Calculated properties

We ran mBEEF on L12 TaCo₃ (Pm-3m) (+2.4% biaxial strain in the (111) plane) and found that its calculated band gap is 0.0 eV.
We ran DD-r²SCANH on 2H-ScCuO₂ (P6₃/mmc) and found that its calculated band gap is 4.1 eV. Measurements on ScCuO2 (phase not stated) find an optical gap of 3.3 eV.
We ran BLYP+D3(BJ) on ordered In₀.₅Al₀.₅N (R-3m) (at 2.5 GPa) and found that its calculated band gap is 2.0 eV. As measured, In0.5Al0.5N (alloy, wurtzite, P63mc) has an optical gap of 2.56 eV (film, sputtered on sapphire, degenerate n-type 10^20-10^21 cm-3, Burstein-Moss shifted).
We ran hybrid DFT (HSE06) on Ba2BiTaO6 (R-3) (+2% biaxial strain in the (10-10) plane) (remark: doubtful: the cells may differ in a second way, such as a distortion that only some of them made, so their differences needn't come from the stated change) and found that its calculated band gap is 3.5 eV. As measured, Ba2BiTaO6 (R-3) has a band gap of 3.2 eV (film, 40 nm, optical absorption).
When orthorhombic perovskite YInO₃ (+0.8% biaxial strain in the (010) plane) is calculated with optB88-vdW, the calculated band gap is 2.8 eV. Measurements on unstrained YInO3 (P63cm) find a band gap of 3.8 eV (powder, diffuse reflectance edge).
We ran optPBE-vdW on Al₄AsS₃ (I4/mmm) and found that its calculated band gap is 0.0 eV.
When HfV2Pd2 (Cmcm) is calculated with BLYP, the calculated band gap is 0.0 eV.
We ran r²SCAN0 on scandium vanadium oxide (ScVO₄) (Cmcm) (on the lattice of AlVO4) and found that its calculated band gap is 5.4 eV. Experimentally, unstrained ScVO4 (I41/amd) has an optical gap of 3.49 eV (77 K, lowest band of the luminescence excitation spectrum).
We ran DFT (r2SCAN) on strontium osmium iridium selenide (SrOsIrSe₆) (P312) (remark: doubtful: it relaxed to a cell whose proportions differ from the given one's by over 8%) and found that its calculated band gap is 0.0 eV.
When K₂YSbTe₄ (P2/m) is calculated with LDA (VWN), the calculated band gap is 1.2 eV.
When ordered Ge₀.₅SiSn₀.₅PbC₂ (P1) is calculated with hybrid DFT (HSE06), the calculated band gap is 1.2 eV.
We ran hybrid DFT (HSE06) on cubic perovskite LiTaO₃ and found that its calculated band gap is 3.8 eV. As measured, LiTaO3 (R3c) has a band gap of 4.5 eV (UV absorption edge).